crystal; symmetry; system; theory; remark; result; lab value
rutile HfO2; P42/mnm; -; DFT-r2SCAN; -; "crystal density 9.397 g/cm³; average nearest-neighbor distance 2.079 Å; unit-cell parameter a 4.817 Å; c lattice constant 3.206 Å; closest interatomic contact involving hafnium 2.079 Å"; HfO2 (phase not stated): density = 10.108 g/cm³ (X-ray diffraction)
Au3Co3Sb2; P4mm; -; DFT-PBEsol; -; atomic volume 15.7 A^3/atom; -
GeMgO4Zn; I212121; uniaxial [010] strain of -1.2%; MACE-MPA-0 (machine-learned potential); -; "E_strain 0.294 meV atom⁻¹; σ (uniaxial, tension positive) -0.578 GPa"; -
HfSe4W; P3m1; -; r2SCAN+rVV10; -; "crystal density 8.136 g/cm³; average nearest-neighbor distance 2.603 Å; unit-cell parameter a 3.568 Å; c lattice constant 12.55 Å; average nearest-neighbor distance at the 6-coordinate Hf site 2.631 Å"; -
B4N3P; P-6m2; -; r2SCAN+D3(BJ); -; calculated Eg 0.21 eV; -
PbCaZr2O6; R3m; -; DFT-PBEsol; -; directional harmonic mean hole mass ⟨1/mh*⟩⁻¹ 1.605 m0; -
BN; P63/mmc; starting from the NiAs-type structure; rev-vdW-DF2; -; "crystal density 3.788 g/cm³; average nearest-neighbor distance 1.759 Å; unit-cell parameter a 2.498 Å; c lattice constant 4.025 Å; closest interatomic contact involving boron 1.759 Å"; BN (phase not stated): density = 2.25 g/cm³ (ceramic, 0 to 5% porosity)
AlB2N4Y; P3m1; -; DFT (LDA); -; near-Fermi-level density of states (DOS, window half-width ≈ 0.4 eV) 0.327 states/eV per atom; -
NiSb2Te4; -; atomically thin sheet, biaxial strain ε∥ = +3%; DFT-PBEsol; -; near-Fermi-level density of states (DOS, window half-width ≈ 0.2 eV) 0.985 states/eV per atom; -
CdZnIn4O8; F-43m; -; SevenNet-0 (machine-learned potential); without LO-TO splitting; top zone-centre optical mode 587 cm-1; -
SeTeV; -; atomically thin sheet, biaxial strain ε∥ = -0.5%; DFT-PBE; -; CBM depth below vacuum 5.04 eV; -
Cu2O4SnZn; P-3m1; -0.8% biaxial strain parallel to (0001); MACE-MPA-0 (machine-learned potential); -; atomic volume 13.6 A^3/atom; -
AsGe2SbTe5; P3m1; under biaxial strain of +1.5% in the (0001) plane, other dimensions fixed; GLLB-SC; -; calculated Eg 0.44 eV; -
GeSi3O8; P3; +1.6% uniaxial strain along [0001], other dimensions held; MACE-MPA-0 (machine-learned potential); -; "E_strain 2.832 meV atom⁻¹; σ (uniaxial, tension positive) 3.379 GPa"; -
Co3Fe2Pd3; P4mm; -; PET-OMat-S (machine-learned potential); -; "elastic modulus C44 104.4 GPa; polycrystalline Poisson's ratio ν (Hill average) 0.273; longitudinal acoustic velocity (polycrystalline average) 4.833 km s⁻¹; polycrystalline transverse sound velocity 2.699 km s⁻¹; Debye temperature from elastic constants 381.5 K"; -
AgCuS2; P21/c; +2.4% biaxial strain in the (001) plane; DFT-PBE; -; atomic volume 20.3 A^3/atom; -
O4SiZr; F-43m; -; B3LYP; -; calculated smallest direct gap 6.672 eV; -
wurtzite GaP; -; uniaxial [11-20] strain of -1%; HSE06@PBE; -; calculated smallest direct gap 2.178 eV; GaP (P63mc): band gap = 2.19 eV (nanostructure, film, 10 K, photoluminescence excitation)
Ba2PtAuAs2; P-6m2; -1.5% biaxial strain in the (11-20) plane; DFT-PBEsol; -; near-Fermi-level density of states (DOS, window half-width ≈ 0.2 eV) 0.384 states/eV per atom; -
ordered Sr0.5Ca0.5SnO3; P4/mmm; -; SevenNet-l3i5 (machine-learned potential); without LO-TO splitting; top zone-centre optical mode 763 cm-1; -
BiLiO6Pb2; R3; -0.5% biaxial strain parallel to (0001); HSE06@PBE; doubtful: the step to a band edge, which was taken from another method's bands, may not hold here; calculated Eg 1.41 eV; -
BiClCuP; P3m1; -; DFT (LDA); doubtful: the cell is unstable against strain in DFT; "modulus of rigidity (Hill average) 16.92 GPa; VRH Young's modulus 46.13 GPa; elastic modulus C11 97.45 GPa; elastic modulus C12 45.86 GPa; elastic modulus C13 37.29 GPa; elastic modulus C33 75.83 GPa"; -
O3PbSr; Pm-3m; -; DFT-PBE; -; "longitudinal acoustic velocity (polycrystalline average) 4.965 km s⁻¹; polycrystalline transverse sound velocity 2.812 km s⁻¹; Debye temperature from elastic constants 370.9 K"; -
Ba2InSe5Y; Cmc21; +1% biaxial strain parallel to (001); DFT-r2SCAN; -; "longest Ba bond length in the first coordination shell 3.815 Å; εzz (z normal to the (001) plane) -0.949 %"; -
ScInN2; R-3m; +3% uniaxial strain along [0001]; DFT-PBEsol; -; calculated smallest direct gap 2.064 eV; -
As3B4Bi5In4; Pmm2; -; DFT-PBEsol; -; near-Fermi-level density of states (DOS, window half-width ≈ 0.4 eV) 0.377 states/eV per atom; -
SnS; Fm-3m; on the lattice of PbS; DFT-PBE; -; "modulus of rigidity (Hill average) 26.92 GPa; VRH Young's modulus 65.48 GPa; elastic modulus C11 89.52 GPa; elastic modulus C12 12.93 GPa; elastic modulus C44 21.20 GPa; polycrystalline Poisson's ratio ν (Hill average) 0.216"; "SnS (Pnma): shear modulus = 23.1 GPa (at room temperature, from the speeds of sound, on a sintered polycrystal); unstrained SnS (Pnma): Young's modulus = 39.6 GPa (ultrasonic pulse echo), Poisson's ratio = 0.251 (polycrystal, 97% dense, ultrasonic longitudinal and transverse speeds)"
ordered ZnS0.5Se0.5; P3m1; uniaxial [11-20] strain of -1%; DFT (LDA); -; "E_strain 0.632 meV atom⁻¹; σ (uniaxial, tension positive) -0.950 GPa"; -
Ge2NiPd3Si2; Pm; -; PET-OMat-S (machine-learned potential); -; bulk modulus B0 132 GPa; -
Bi2KO6Ta; P4mm; -; MACE-MPA-0 (machine-learned potential); -; atomic volume 15.6 A^3/atom; -
Pb2AsNbO6; Pmm2; -; MACE-MPA-0 (machine-learned potential); -; atomic volume 15.6 A^3/atom; -
TaW; Cmme; -; DFT-PBEsol; -; atomic volume 16.6 A^3/atom; -